First-principles data

HSE06 run on Rb2RhBr2F4 [I4/mmm] finished: computed Eg = 1.8 eV
HSE06 run on Rb7NbAs4 [Pmn2_1] finished: computed Eg = 1.6 eV [measured: band gap 1.8 eV]